Simulation summary

compound	symmetry	theory	atomic volume [Å^3/atom]	measured
trirutile lithium hexafluorotitanate	-	r2SCAN meta-GGA	11	volume = 10.64 Å³/atom (diffraction)
FeGeTe$_{3}$	Cc	r²SCAN+rVV10	30	-
Ba3CaGeN4	P21/c	r2SCAN meta-GGA	19	-
ZrNbWN$_{5}$ (zirconium niobium tungsten nitride)	P2$_{1}$	r2SCAN meta-GGA	13	-
Th$_{3}$SbAs$_{3}$	P4/nmm	r²SCAN+rVV10	27	-
BaSc2Se4	P2/m	r2SCAN meta-GGA	29	-
wurtzite-derived orthorhombic zinc tin nitride	Pna2$_{1}$	r2SCAN meta-GGA	13	-
LaPtSb	F-43m	r2SCAN meta-GGA	27	-
HfZn2	P63/mmc	r2SCAN meta-GGA	17	HfZn2 (Fd-3m): volume = 16.34 Å³/atom (diffraction)
zinc metasilicate ilmenite	-	HSE06 hybrid DFT	9	ZnSiO3 (C2/c): volume = 11.05 Å³/atom (diffraction)
Zr2Zn2Sn	P-31m	r2SCAN meta-GGA	19	-
potassium cyanide	P1	r2SCAN meta-GGA	18	-
RhPdCu$_{2}$ intermetallic	Fm$\bar{3}$m	r2SCAN meta-GGA	13	-
SrMgIn$_{2}$O$_{5}$ (strontium magnesium indium oxide)	C2/m	r2SCAN meta-GGA	13	-
Cu$_{3}$GaO$_{3}$ (copper gallium oxide)	P1	r2SCAN meta-GGA	11	-
Ba$_{3}$MoS$_{6}$ (barium molybdenum sulfide)	P1	r2SCAN meta-GGA	30	-
Ca$_{2}$MoCu intermetallic	Cmcm	r2SCAN meta-GGA	27	-
ZnRh2SiS6	P21/c	r²SCAN+rVV10	18	-
Cs4HgS2	R-3m	r²SCAN+rVV10	39	-
Co3In3P4	P21/m	r²SCAN+rVV10	17	-
ZnHfWO$_{6}$ (zinc hafnium tungsten oxide)	Pbcn	r²SCANh	11	-
TiGeNbTe$_{4}$	Cm	r²SCAN+rVV10	26	-
BaMnFeS$_{4}$ (barium manganese iron sulfide)	C2/m	r2SCAN meta-GGA	25	-
gallium monoselenide	C2/m	vdW-DF-cx	23	GaSe (P63/mmc): volume = 24.24 Å³/atom (diffraction)